CsK3 (space group P63/mmc), (20-21) surface by r2SCAN+rVV10 -> surface energy γ 0.12 J/m²
iron titanium tantalum oxide FeTiTaO6 (space group P4_2nm, No. 102), (110)-oriented surface by r2SCAN+U -> E_ads(H) on an anion -1.63 eV
B2 HfRu(110) slab (space group Pm-3m, No. 221) by r2SCAN meta-GGA -> fluorine adsorption energy calculated with the r²SCAN functional -2.257 eV
SbAs3Te6 (space group P2_1/m, No. 11), interstitial F atom by the study of a defect (r2SCAN+rVV10, against HSE06's band edges) -> energy of formation of the defect with the Fermi energy at the gap centre, in the growth limit that favours it 0.76 eV, interstitial E_f at EF = Eg/2 (elemental chemical potential) -2.48 eV
CuVO3 (space group C2/c) by r2SCAN meta-GGA -> K0 30 GPa
Co3Ni intermetallic (space group P6_3/mmc, No. 194), interstitial P atom by r2SCAN meta-GGA -> interstitial phosphorus binding energy -2.19 eV, volume occupied by a single inserted P atom 19.0 Å^3, total magnetic moment of the cell with one extra P atom relative to the pristine cell 0.76 μB
V3BO6 (space group Pnma, No. 62), element: V by PBEsol+U+V -> average Hubbard interaction ⟨U⟩ by the linear-response (LR) method 6.07 eV, mean extended Hubbard parameter V for metal–ligand pairs (linear response) 1.01 eV, d character of the VBM (PBEsol+U+V) 49 %
Ra11Sb10 (space group Immm) by r2SCAN+rVV10 -> density 6.90 g cm⁻³, energy above the lowest-energy combination of other phases 3 meV/atom, E_coh per atom 3.33 eV atom⁻¹
Zr4Ni2N (space group Fd-3m), (211) surface, slab: large by RPBE -> H adsorption energy (RPBE) -1.269 eV
rubidium magnesium chloride (space group P6_3/mmc, No. 194) by a hybrid's calculation of manganese's light (HSE06 ΔSCF on r2SCAN+U's structure, scaled to measurement) -> Eem(Mn²⁺) 1.983 eV
Mg2Ni3Si Laves phase(01-12) slab, no spin by r2SCAN meta-GGA -> surface energy γ 1.86 J/m²
scandium silver sulfide Sc4AgS2 (space group Cmcm, No. 63), neutral S vacancy, S-rich by r2SCAN meta-GGA -> formation enthalpy 4.69 eV
thallium copper sulfide TlCu3S2 (space group C2/m, No. 12) by HSE06 hybrid DFT -> calculated band gap 1.16 eV
Sc3BO6 (space group Cmc2_1, No. 36) by r2SCAN+rVV10 -> volume per atom 10.0 Å³ per atom
tantalum cobalt silicide TaCoSi (space group Pnma, No. 62) by r2SCAN meta-GGA -> hydrogen adsorption energy calculated with the r²SCAN functional -1.11 eV
lithium manganese oxide Li2Mn3O7 (space group P-1, No. 2) by r2SCAN meta-GGA -> net spin moment 0.00 μ_B/atom
calcium-ferrite-type CaGa2O4(100) slab (space group Pnma, No. 62) by r2SCAN+rVV10 -> ionisation energy 4.34 eV
LaMg4Sn2 intermetallic (space group P4_2/mnm, No. 136), (221)-oriented surface by r2SCAN meta-GGA -> r2SCAN energy change on adsorption of CH4 without dissociation -0.27 eV
Pb16Ti15TcO48 (space group I4mm) by r2SCAN meta-GGA -> volume per atom 13.0 Å³ per atom
Mg15CdTa8N24 (space group P1) by r2SCANh -> calculated band gap 4.04 eV
titanium molybdenum carbide TiMo2C2 (space group C2/c, No. 15), (131)-oriented surface by r2SCAN+rVV10 -> WF 4.17 eV
Ni2Al intermetallic (space group P-3m1, No. 164), (0001)-oriented surface, no spin by r2SCAN meta-GGA -> surface energy γ 2.18 J/m²
Mg8Sn8Sb15Te (space group C2, No. 5) by HSEsol -> density 4.74 g cm⁻³, energy above the lowest-energy combination of other phases 62 meV/atom
Ni5HfO4(BO3)2 (space group Pnma) by r2SCAN+U -> K0 179 GPa
strontium scandium ruthenium oxide Sr2ScRuO6 (space group C2/m, No. 12) by r2SCAN meta-GGA -> volume per atom 12.7 Å³ per atom
calcium aluminum selenide CaAl2Se4 (space group Cccm, No. 66) by the study of doping limits (r2SCAN+rVV10, against HSE06's band edges) -> upper limit of the Fermi level under n-type doping, measured down from the CBM 1.17 eV, E_pin(p-type) − E_VBM 0.41 eV, higher of the two doping limits, each measured into the gap from its band edge 1.17 eV
Ta5Nb2W5 intermetallic (space group C2/m, No. 12), (010)-oriented surface by the study of adsorption in HSE06 (starting from r2SCAN's structures) -> energy of oxygen adsorption with the Heyd–Scuseria–Ernzerhof (HSE06) functional -2.547 eV
holmium scandium oxide Ho3ScO6 (space group R-3, No. 148) by r2SCAN meta-GGA -> density 7.62 g cm⁻³, energy above the lowest-energy combination of other phases -7 meV/atom
CaLaFeVO6 (space group Pc, No. 7) by r2SCAN meta-GGA -> calculated band gap 0.00 eV
LaAg(CO3)2 (space group Pmc21) by r2SCAN+rVV10 -> ΔHf -1.97 eV atom⁻¹
SrZrTeO6 (space group P312) by r2SCAN meta-GGA -> density 4.99 g cm⁻³, energy above the lowest-energy combination of other phases 25 meV/atom, E_coh per atom 5.51 eV atom⁻¹
barium indium selenide BaIn2Se4 (space group Fddd, No. 70), Ti incorporated on the In sublattice by r2SCAN+rVV10, against HSE06's band edges -> donor ionization energy ΔED from the conduction band edge 1.07 eV, acceptor ionization energy 2.59 eV, deepest defect level measured from the nearest band edge 1.07 eV